Simulation summary

crystal, space group, system, theory, remark, result, measured
SrAuGe, No. 187, -, DFT (PBEsol), -, density of states within about 0.2 eV of the Fermi energy 0.448 states/eV per atom; average Fermi velocity 6.153 10⁵ m/s, -
CoPdNi2In, No. 156, -, r2SCAN meta-GGA, -, density of states within about 0.2 eV of the Fermi energy 0.718 states/eV per atom; spin polarisation in the vicinity of the Fermi level -55.28 %; highest spin magnetic moment among all atomic sites 2.113 μB, -
Au2Al, Fm-3m, -, rSCAN, -, density of states within about 0.2 eV of the Fermi energy 0.319 states/eV per atom; average Fermi velocity 13.67 10⁵ m/s, -
Au3SbSe4, No. 215, -, DFT-LDA, -, density of states within about 0.2 eV of the Fermi energy 0.610 states/eV per atom, -
Zr2SbS, No. 160, -, r2SCAN+rVV10, -, density of states within about 0.2 eV of the Fermi energy 0.561 states/eV per atom; average Fermi velocity 5.104 10⁵ m/s, -
CuGeSbTe, No. 160, "+1.2% shear, axes [0001] and [11-20]", r2SCAN meta-GGA, -, density of states within about 0.2 eV of the Fermi energy 0.178 states/eV per atom; average Fermi velocity 4.984 10⁵ m/s; energy difference ΔE with respect to the unstrained lattice 0.301 meV per atom; shear stress σ_s 0.293 GPa, -
RuNiAgAl2, No. 107, ε_biax = +1.5% in the (001) plane, r2SCAN+rVV10, "doubtful: the average over energy may be far from the value at the Fermi level itself, and can even change the other way", density of states within about 0.2 eV of the Fermi energy 0.385 states/eV per atom, -
TaV3CN, No. 44, keeping the TaMo3CN lattice, DFT (PBEsol), -, density of states within about 0.2 eV of the Fermi energy 0.964 states/eV per atom; isotropically averaged Drude plasma energy 2.865 eV; orientationally averaged ρλ figure of merit 11.88 10⁻¹⁶ Ω m², -
LaSiAl, No. 194, keeping the LaGaAl lattice, rVV10, doubtful, density of states within about 0.2 eV of the Fermi energy 0.355 states/eV per atom, -
LaNi2SbAs, No. 63, -, DFT (PBEsol), -, density of states within about 0.2 eV of the Fermi energy 0.413 states/eV per atom, -
Zr3RhGa3Ge2, P-62m, -, DFT (PBEsol), -, density of states within about 0.2 eV of the Fermi energy 0.738 states/eV per atom; C11 138.8 GPa; C12 145.3 GPa; C13 120.5 GPa; C33 205.8 GPa; C44 49.14 GPa, -
LaInAl3, I4mm, -, PBEsol+D3(BJ), -, density of states within about 0.2 eV of the Fermi energy 0.500 states/eV per atom, -
Hf5C2Ge2Sn, No. 160, -, HSE06 hybrid DFT, -, density of states within about 0.2 eV of the Fermi energy 0.357 states/eV per atom, -
AgCuCdPbSe4, No. 82, -, DFT (PBEsol), -, density of states within about 0.2 eV of the Fermi energy 0.263 states/eV per atom; G_H 14.33 GPa; E_VRH 39.54 GPa; C11 67.29 GPa; C12 50.52 GPa; C13 49.04 GPa, -
Mn3Pt, No. 221, -, r2SCAN meta-GGA, -, density of states within about 0.2 eV of the Fermi energy 0.797 states/eV per atom; average Fermi velocity 3.594 10⁵ m/s; spin polarisation in the vicinity of the Fermi level -16.84 %; highest spin magnetic moment among all atomic sites 3.432 μB, "ordered moment = 3 μB (for Mn, give or take 0.3, at 77 K, by neutron diffraction, on a powder)"
HfSnS2Te2, No. 156, "ε = +3% along [11-20], all other strain components zero", rVV10, -, density of states within about 0.2 eV of the Fermi energy 0.290 states/eV per atom; energy difference ΔE with respect to the unstrained lattice 5.337 meV per atom; stress along the uniaxial loading direction (positive for tension) 2.097 GPa, -
Zr4NiCu, No. 65, -, DFT (PBEsol), -, density of states within about 0.2 eV of the Fermi energy 0.765 states/eV per atom; G_H 46.23 GPa; E_VRH 123.4 GPa; isotropically averaged Drude plasma energy 3.749 eV; orientationally averaged ρλ figure of merit 15.45 10⁻¹⁶ Ω m²; Poisson's ratio (Voigt–Reuss–Hill average) 0.335, -
NbW, No. 129, -, DFT-LDA, -, density of states within about 0.2 eV of the Fermi energy 0.547 states/eV per atom; average Fermi velocity 7.830 10⁵ m/s, -
TiPt3, I4/mmm, -, AM05, -, density of states within about 0.2 eV of the Fermi energy 0.609 states/eV per atom; average Fermi velocity 3.425 10⁵ m/s, -
VHfS3Se, No. 156, -, rVV10, -, density of states within about 0.2 eV of the Fermi energy 0.305 states/eV per atom; spin polarisation in the vicinity of the Fermi level 87.99 %; highest spin magnetic moment among all atomic sites 1.131 μB, -
TiV2Ga3, No. 65, -, HSE06 hybrid DFT, -, density of states within about 0.2 eV of the Fermi energy 0.305 states/eV per atom; G_H 88.62 GPa; E_VRH 222.2 GPa; Poisson's ratio (Voigt–Reuss–Hill average) 0.253; longitudinal acoustic velocity (polycrystalline average) 6.211 km s⁻¹; shear sound speed (polycrystalline) 3.569 km s⁻¹, -
HfTa3N4, No. 47, -, DFT-LDA, -, density of states within about 0.2 eV of the Fermi energy 0.381 states/eV per atom, -
Ti3LiAl2, No. 65, keeping the Ti3ZnAl2 lattice, r2SCAN+SOC, -, density of states within about 0.2 eV of the Fermi energy 0.989 states/eV per atom, -
Mo3Cr, No. 71, ε_biax = +1% in the (001) plane, DFT (PBEsol), -, density of states within about 0.2 eV of the Fermi energy 0.701 states/eV per atom; average Fermi velocity 5.898 10⁵ m/s; energy difference ΔE with respect to the unstrained lattice 3.792 meV per atom; average in-plane stress (tensile positive) 4.154 GPa, -
Y3Ru2Au, No. 123, uniaxial strain ∥ [100]: +3%, DFT (PBEsol), -, density of states within about 0.2 eV of the Fermi energy 0.553 states/eV per atom; stress along the uniaxial loading direction (positive for tension) 3.414 GPa, -
SrAlF6, No. 225, ε_biax = +3.6% in the (001) plane, HSE06 hybrid DFT, -, density of states within about 0.2 eV of the Fermi energy 1.583 states/eV per atom; energy difference ΔE with respect to the unstrained lattice 15.51 meV per atom; average in-plane stress (tensile positive) 3.210 GPa, -
Ti2TaVC4, No. 166, -, SG4, -, density of states within about 0.2 eV of the Fermi energy 0.330 states/eV per atom, -
HfAu2, No. 139, -, DFT (PBEsol), -, density of states within about 0.2 eV of the Fermi energy 0.485 states/eV per atom; average Fermi velocity 3.034 10⁵ m/s; G_H 39.51 GPa; E_VRH 110.4 GPa; C11 191.9 GPa; C12 186.7 GPa, -
HfTi2Au2NiAl3, No. 38, keeping the HfTi2Rh2NiAl3 lattice, r2SCAN meta-GGA, -, density of states within about 0.2 eV of the Fermi energy 0.614 states/eV per atom, -
Hf3VP4, P3m1, -, WC, -, density of states within about 0.2 eV of the Fermi energy 0.522 states/eV per atom; spin polarisation in the vicinity of the Fermi level 38.31 %, -
TiNbRuAl5, P4/mmm, -, DFT (PBEsol), -, density of states within about 0.2 eV of the Fermi energy 0.683 states/eV per atom; G_H 69.17 GPa; E_VRH 178.4 GPa; C11 196.6 GPa; C12 140.5 GPa; C13 96.96 GPa, -
La2AuCuGe2, No. 187, -, DFT (PBEsol), -, density of states within about 0.2 eV of the Fermi energy 0.476 states/eV per atom; G_H 45.65 GPa; E_VRH 116.7 GPa; C11 175.9 GPa; C12 66.94 GPa; C13 59.14 GPa, -